Calculated properties

When CuPTe3 (P4_2/mnm) is calculated with WC, the calculated bandgap is 0.00 eV. We ran PBEsol on KTaO3 (Pm-3m) and found that its calculated bandgap is 2.14 eV. Experimentally, it has a band gap of 3.5 eV (powder, diffuse reflectance). When HfGeN2O (Cc) (ε_biax = -1% in the (001) plane) is calculated with LDA, the calculated bandgap is 3.37 eV. When PdNiInSn (P4mm) (-2.4% uniaxial strain parallel to [001]) is calculated with SOGGA, the calculated bandgap is 0.00 eV. When Al4TeSe5 (C2) is calculated with HSE06, the calculated bandgap is 1.67 eV. We ran LDA on Hg7Al (Fm-3m) and found that its calculated bandgap is 0.00 eV. We ran OFR2 on MoCr3Al2C2 (P3m1) (ε_biax = +1% in the (10-10) plane) and found that its calculated bandgap is 0.00 eV. When BaLi4As2 (R-3m) is calculated with HSEsol, the calculated bandgap is 1.19 eV. We ran PBEsol on MgSc2SnO6 (P-6m2) and found that its calculated bandgap is 1.31 eV. We ran PBEsol on CrCo (R-3m) and found that its calculated bandgap is 0.00 eV. We ran r2SCAN+SOC on CoO (F-43m) (parallel spins) and found that its calculated bandgap is 0.00 eV. We ran r2SCAN on MgLi2SiS4 (I-42m) (on the lattice of MgLi2SiSe4) and found that its calculated bandgap is 3.15 eV. We ran r2SCAN-L on YGe3 (Cmcm) (ε_biax = +2% in the (100) plane) and found that its calculated bandgap is 0.00 eV. We ran HSE06 on Ag2CdGeSe3Te (Cm) and found that its calculated bandgap is 0.75 eV. When PbGeSi3 (C2/m) is calculated with HSE06, the calculated bandgap is 0.42 eV. We ran PBEsol+D3(BJ)+SOC on Cs2H2SSe (P-1) (P-1 ordering, 100% unlike pairs) and found that its calculated bandgap is 2.75 eV. When AgH4WNTe4 (I-4) is calculated with TASK, the calculated bandgap is 1.03 eV. We ran HSE06+D3(BJ) on 1T-TaS2 (P-3m1) (+1% uniaxial strain parallel to [11-20]) and found that its calculated bandgap is 0.00 eV. When CuTi4Al5 (P4/mmm) (applied [001]–[110] shear of +0.75%) is calculated with HSE06, the calculated bandgap is 0.00 eV. We ran HSE06@PBE on K4MgAsP (R3m) and found that its calculated bandgap is 1.07 eV. When Sc4ZrN5 (I4/m) (+1% biaxial (100) strain at constant perpendicular cell length) is calculated with HSE06, the calculated bandgap is 0.00 eV. We ran HSE06 on BaYAs (I4/mmm) and found that its calculated bandgap is 0.00 eV. When Hf2CoIr2NiAl2 (P-4m2) is calculated with LDA, the calculated bandgap is 0.00 eV. When V2CoNi2Si4 (P3m1) is calculated with LDA, the calculated bandgap is 0.00 eV.